crystal & symmetry & system & measured & method & remark & result \\
\hline
rhombohedral Sn3Ge3N8 & R3 & (0001)-plane biaxial strain: +1.6% & - & GGA-PBE & - & out-of-plane strain ε⊥ for the (0001) orientation -0.788 % \\
orthorhombic Hf2TiNbN4 & Pmmm & +2% biaxial strain in (100), no Poisson relaxation & - & PW91 & - & DOS within ~0.2 eV of EF 0.416 states/eV per atom \\
trigonal SiH & P-3m1 & - & - & GW (G0W0 from PBE) & - & calculated smallest valence-to-conduction band gap at the same k-point 3.231 eV \\
Al2TeSe & - & sheet, strained -1% along both in-plane axes & - & GGA-PBEsol & - & calculated energy band gap 1.64 eV \\
InGaO3 & C2/m & - & InGaO3 (P63/mmc): volume = 11.42 Å³/atom (diffraction) & LDA & - & average volume per atom 11.4 Å³/atom \\
trigonal InGaAs2 & P3m1 & - & - & revTPSS & - & average volume per atom 25.7 Å³/atom \\
beta-TiBr3 & P63/mcm & (0001)-plane biaxial strain: +3.6% & - & GGA-PBE & doubtful & DOS within ~0.2 eV of EF 0.631 states/eV per atom; spin polarization around the Fermi energy 62.21 % \\
hexagonal PbGe & P63mc & - & - & LDA & - & DOS within ~0.2 eV of EF 0.107 states/eV per atom \\
cubic GeFe2O4 & Fd-3m & 3 GPa & GeFe2O4 (spinel, Fd-3m) at ambient pressure: optical gap = 2.3 eV (single crystal, approximate, optical absorption edge) & r²SCAN & - & calculated energy band gap 0.00 eV \\
TiVC2 & R-3m & -2% biaxial strain in the (11-20) plane & - & GGA-PBE & - & average volume per atom 9.3 Å³/atom \\
monoclinic Pt3NiSi4 & Pm & - & - & PET-OMat-S (machine-learned potential) & - & Voigt–Reuss–Hill shear modulus 64.34 GPa; Young's modulus E in the Hill approximation 171.4 GPa \\
CuCdInO3 & P3m1 & - & - & r²SCAN & - & DOS within ~0.2 eV of EF 0.365 states/eV per atom \\
tetragonal LiInO2 & I41/amd & (100)-plane biaxial strain: +3.6% & - & GGA-PBEsol & without LO-TO splitting & highest Γ-point phonon frequency 612 cm-1 \\
hexagonal close-packed Ru & - & +2.25% biaxial strain in (0001), no Poisson relaxation & - & GFN1-xTB (tight binding) & without LO-TO splitting & highest Γ-point phonon frequency 178 cm-1 \\
tetragonal TaRhCo2 & P4/mmm & - & - & revPBE & - & DOS within ~0.2 eV of EF 0.894 states/eV per atom; mean Fermi velocity ⟨vF⟩ 2.929 10⁵ m/s \\
orthorhombic Na2In2O3Se & Imm2 & - & - & GGA-PBE & - & average volume per atom 17.1 Å³/atom \\
GeF2 & Pnma & - & - & HSE06@PBE & - & calculated energy band gap 5.24 eV \\
rocksalt RbBr & - & (110)-plane biaxial strain: +1.5% & unstrained RbBr (Fm-3m): volume = 40.65 Å³/atom (diffraction) & MACE-MPA-0+D3(BJ) (machine-learned potential) & - & average volume per atom 41.1 Å³/atom \\
orthorhombic NbWV2O8 & Cmm2 & - & - & WC & - & magnetization M 0.22 μB/atom \\
hexagonal MoCrC2 & P63/mmc & -3% biaxial strain in (0001), no Poisson relaxation & - & PET-OMat-S (machine-learned potential) & - & E_strain 42.28 meV per atom; direction-averaged in-plane stress σip (positive for tension) -25.61 GPa \\
Be3MgO4 & Pm & - & - & MACE-MPA-0 (machine-learned potential) & without LO-TO splitting & highest Γ-point phonon frequency 859 cm-1 \\
monoclinic Mg4PdZn & C2/m & - & - & SevenNet-l3i5 (machine-learned potential) & doubtful: it relaxed to a cell whose proportions differ from the given one's by over 8% & average volume per atom 18.9 Å³/atom \\
orthorhombic RbFe2S3 & Cmcm & -0.8% strain applied along the [100] axis & - & GGA-PBE & - & longest center-to-vertex distance in the S coordination polyhedron 2.191 angstrom; average strain perpendicular to the loading direction 0.242 % \\
tetragonal RuNbO4 & I-4m2 & - & - & r²SCAN & - & formation energy from the elements -1.94 eV/atom \\
Hf3ZrN2 & Amm2 & -1% biaxial strain in the (001) plane & - & PET-OMAD-S (machine-learned potential) & - & average volume per atom 15.0 Å³/atom \\
SnGeSb4Te8 & - & sheet, +1.6% in-plane uniaxial strain perpendicular to the shortest lattice vector & - & PBE+D3(BJ) & doubtful: the k-points may have missed a band edge, or a crossing of bands & VBM depth below vacuum 4.88 eV \\
trigonal Sc4AlBN6 & P3m1 & - & - & GGA-PBEsol & - & average volume per atom 12.3 Å³/atom \\
MgCd3Te4 & Cm & -1.2% biaxial strain in the (010) plane & - & PET-OMat-S (machine-learned potential) & - & E_strain 1.696 meV per atom; direction-averaged in-plane stress σip (positive for tension) -0.636 GPa \\
monoclinic SbNb2AsO10 & Pm & - & - & r²SCAN & - & calculated energy band gap 0.17 eV \\
orthorhombic ReMoS4 & Pmma & 2 GPa & - & PBE+rVV10L & - & DOS within ~0.4 eV of EF 0.404 states/eV per atom \\
trigonal Cd6S5Se & P3m1 & - & - & GGA-PBEsol & without LO-TO splitting & highest Γ-point phonon frequency 294 cm-1 \\
KLuTi2O6 & Amm2 & - & - & r²SCAN & - & average volume per atom 11.7 Å³/atom \\